{"compound": "orthorhombic WTiGe2", "space_group": "Pmm2", "system": "Ga-for-Ge substitution (next to 6 Ge, 2 Ti and 4 W), dopant: Ga, 25%", "method": "GGA-PBEsol", "mean density of states in a window of roughly ±0.4 eV centred on EF [states/eV per atom]": 0.522}
{"compound": "chalcopyrite CuInSe2", "space_group": "I-42d", "system": "(110) surface, 6.2 Å film", "experiment": "CuInSe2 (chalcopyrite, I-42d): electron affinity 4.58 eV (300 K)", "method": "PW91", "electron affinity χ [eV]": 4.33}
{"compound": "diamond cubic Si", "space_group": "Fd-3m", "experiment": "band gap 1.12 eV (diamond structure)", "method": "AM05", "theoretical energy gap [eV]": 0.50}
{"compound": "zinc-blende ZnSe (110)", "system": "6.0 Å thick", "experiment": "ionisation energy 6.82 eV ((110) face)", "method": "GGA-PBE", "ionisation energy [eV]": 5.63}